Simulation summary

DFT (PBE) run on TiAlO3(11-20) surface (space group R-3, No. 148), 9.9 Å film finished: electron affinity = 3.56 eV
PBE+D3(BJ) run on Sb2SSeI2 (space group P21/m, No. 11) finished: unit cell dimension a = 8.529 Å, length of lattice vector b = 4.083 Å, c-axis lattice parameter = 10.26 Å, lattice parameter β (conventional cell) = 91.03 degrees
r2SCAN meta-GGA run on ordered In0.5Al0.25Ga0.25P(010) surface (space group Cm, No. 8), 8.1 Å film finished: average nearest-neighbor distance = 2.390 Å, vertical distance between the film's topmost and bottommost nuclei = 6.621 Å, closest atom–atom distance = 2.318 Å
SCAN run on ordered Sn1.5Ge0.5C (space group P3m1, No. 156) finished: density of states within about 0.4 eV of the Fermi energy = 0.181 states/eV per atom
DFT (PBEsol) run on ordered GaAs0.75P0.25 (space group P-43m, No. 215), sulfur replacing phosphorus, 1 in 4 (remark: doubtful) finished: ΔE_sub = 0.48 eV
HSE06 hybrid DFT run on cubic strontium disilicide(001) surface, 8.1 Å film finished: calculated electronic band gap = 0.00 eV; vs measured: bulk SrSi2 (SrSi2 type, P4332): band gap = 0.04 eV (thermal gap from carrier density at 180-300 K, Hall carrier density)
SevenNet-0 (machine-learned potential) run on ordered Mg0.75Zn0.25O (space group Pmm2, No. 25), chlorine replacing oxygen (site 3 of 4), 1 in 16 finished: ΔE_sub = 3.78 eV
HSE06@PBE run on Li2CaSiO4 (space group I-42m), (100) surface, 5.0 Å film finished: calculated Eg (direct) = 5.204 eV
WC run on C54-titanium disilicide(100) surface, 6.0 Å film finished: density of states within about 0.2 eV of the Fermi energy = 0.706 states/eV per atom
r2SCAN+SOC run on ZrTiSi2 (space group Pmn21), (100) surface, 7.4 Å film (remark: doubtful: it includes the strain energy of another functional's geometry) finished: surface energy per unit area = 1.92 J m⁻²
SevenNet-l3i5 (machine-learned potential) run on PtCu3 (space group Pmmm, No. 47) finished: cell volume per atom = 12.9 Å^3/atom
PET-MAD-S 1.6 (machine-learned potential) run on RhF3 (rhodium trifluoride) (space group R-3c, No. 167) finished: ΔHf = -1.82 eV atom⁻¹; vs measured: formation enthalpy = -143.6 kcal/mol (298 K)
SCAN run on ordered GeTe0.5Se0.5, nanosheet finished: calculated electronic band gap = 1.04 eV
vdW-DF2 run on ordered HfTa1.5Nb0.5C3 (space group Pm, No. 6), neutral hafnium-on-tantalum antisite defect (site 3 of 3), 24-atom cell finished: density of states within about 0.4 eV of the Fermi energy = 0.274 states/eV per atom
DFT (PBEsol) run on ordered CdS0.2Te0.8 (space group Imm2, No. 44) finished: ΔHf = -0.41 eV atom⁻¹
DFT (PBEsol) run on Mg3SeTe2 (space group Imm2, No. 44), lithium replacing magnesium (next to 1 Se and 3 Te), 1 in 15 finished: unit cell dimension a = 4.308 Å, length of lattice vector b = 13.36 Å, c-axis lattice parameter = 6.357 Å, ⟨dNN⟩ (dopant site, 4-fold coordination) = 2.670 Å, volume change per atom = -0.984 %
TPSS run on Al4PN2As (space group Amm2, No. 38) (remark: doubtful: it includes the strain energy of another functional's geometry) finished: ΔHf = -0.69 eV atom⁻¹
DFT (PBEsol) run on ilmenite zinc metastannate finished: electron effective mass = 0.19 m_0
DFT (PBEsol) run on orthorhombic copper germanium selenide finished: density of states within about 0.2 eV of the Fermi energy = 0.149 states/eV per atom
revTPSS run on TaW2C3 (space group P-6m2) finished: density of states within about 0.4 eV of the Fermi energy = 0.367 states/eV per atom
PET-MAD-S 1.6 (machine-learned potential) run on BiPd(11-20) surface (space group P63/mmc, No. 194), 8.6 Å film finished: surface energy per unit area = 0.79 J m⁻²
DFT (PBEsol) run on Mo5As4(110) surface (space group I4/m, No. 87), 20.3 Å film finished: surface energy per unit area = 1.18 J m⁻²
r2SCAN meta-GGA run on Na3BiO4 (space group P2/c, No. 13), mercury replacing sodium (site 3 of 3), 1 in 12 finished: calculated widest gap in the density of states around EF = 0.650 eV, calculated energy of the lowest unoccupied state relative to the highest occupied state = 0.000 eV; vs measured: undoped Na3BiO4 (monoclinic, P2/c): band gap = 2.61 eV (powder)
PW91 run on K2S (potassium sulfide) (space group Fm-3m, No. 225) finished: calculated Eg (direct) = 2.589 eV